Simulation summary

1. orthorhombic AgCuS (silver copper sulfide) (space group Cmcm): HSE06 theoretical VBM–CBM gap 1.02 eV [measured: AgCuS (room-temperature orthorhombic (beta), Cmc21): band gap 0.9 eV (optical diffuse reflectance)]
2. (NH4)2TiF6 (space group P-3m1): HSE06 theoretical VBM–CBM gap 7.19 eV
3. trigonal AgRuTeO6 (space group P-31c): HSE06 theoretical VBM–CBM gap 1.04 eV
4. monoclinic CaNiSn (space group C2/m): r2SCAN theoretical VBM–CBM gap 0.00 eV
5. monoclinic Li5Co3O8 (space group C2/m): r2SCAN+U theoretical VBM–CBM gap 1.14 eV
6. triclinic Ag2BiCuF8 (space group P-1): HSE06 theoretical VBM–CBM gap 0.00 eV
7. Ca8Ga3 (space group P-1): r2SCAN theoretical VBM–CBM gap 0.00 eV
8. monoclinic Sr3Er2UAs6 (space group C2/m): HSE06 (remark: 4f levels left out) theoretical VBM–CBM gap 1.33 eV